DFT results

[GW (G0W0@r²SCAN)] CaTl2I4 (C2/m): computed smallest direct gap = 4.334 eV
[r2SCAN] La5YIn2N2 (I4/mmm): energy of formation = -1.06 eV per atom
[r2SCAN] ZnAl2O4 spinel (Fd-3m), -0.5% biaxial strain in the (001) plane: energy relative to the unstrained cell = 0.491 meV/atom, mean in-plane stress, positive in tension = -1.474 GPa
[r2SCAN] tetragonal barium peroxide, -3% [100] uniaxial strain (remark: without LO-TO splitting): top optical phonon = 909 cm⁻¹ [experiment: unstrained BaO2 (I4/mmm): highest zone-centre phonon = 843 cm⁻¹ (powder, Raman)]
[TM] CdMgSSe (Cm): computed smallest direct gap = 1.846 eV
[PBEsol] Ca2AuO2Br (R-3m), (0001) biaxial strain, ε = -4.5%: volume = 18.2 Å³ per atom
[HSE06] BaZnO2 (barium zincate) (P3_121): computed smallest direct gap = 3.978 eV
[LDA] In3GaP3Bi (Pmm2) (remark: doubtful: it includes the strain energy of another functional's geometry): energy of formation = -0.11 eV per atom